Simulation summary

ZnInAsTe [I2_12_12_1, orthorhombic] by DD-RSH-CAM with spin-orbit coupling => calculated band gap 1.2 eV
ferroelectric strontium bismuth niobium oxide by hybrid DFT (HSE06) => calculated band gap 3.6 eV [experiment: band gap = 3.43 eV (orthorhombic)]
NaCl-type lanthanum monotelluride by DFT (r2SCAN) => calculated band gap 0.0 eV [experiment: band gap = 0 eV (NaCl type, a metal, no gap)]
Zr3TlN [Pm-3m] by DFT (r2SCAN) => calculated band gap 0.0 eV
Aurivillius-phase barium bismuth tantalate [I4/mmm, tetragonal] by hybrid DFT (HSE06) => calculated band gap 3.4 eV
Bi3B5O12 [Pnma, orthorhombic] by DD-r2SCANH with spin-orbit coupling => calculated band gap 5.5 eV
RaNb2O3(PO4)2 [R-3c, rhombohedral] by hybrid DFT (HSE06) => calculated band gap 4.1 eV
W2C [Pbcn] by DFT (r2SCAN) => calculated band gap 0.0 eV [experiment: band gap = 0 eV (orthorhombic, metallic, no gap)]
In2HfS3 [P2_1/m, monoclinic] by DFT (r2SCAN) => calculated band gap 0.3 eV
HfTi2O6 [C2/m, monoclinic] by hybrid DFT (HSE06) => calculated band gap 4.7 eV
Ba3Sr3As2N2 [P6_3/mmc, hexagonal] by hybrid DFT (HSE06) => calculated band gap 1.5 eV
MgSb2O6 [P-31m] by hybrid DFT (HSE06) => calculated band gap 4.2 eV [experiment: MgSb2O6 (P42/mnm): optical gap = 4.05 eV (the middle of three measurements from 3.86 to 4.3 eV, at an unstated temperature)]